Benchmark for Ti6Sn5 (P63/mmc)

Volume. In the lab it is 19.04 Å³/atom (diffraction) and 19.16 Å³/atom (diffraction). Calculations give 18.75 Å³/atom with PBEsol, 19.26 Å³/atom with r2SCAN, 18.19 Å³/atom with LDA and 19.07 Å³/atom with r2SCAN+rVV10.

Band gap. In the lab it is 0 eV (a metal, no gap). Calculations give 0.00 eV with LDA, 0.00 eV with r2SCAN+rVV10, 0.00 eV with PBEsol and 0.00 eV with r2SCAN.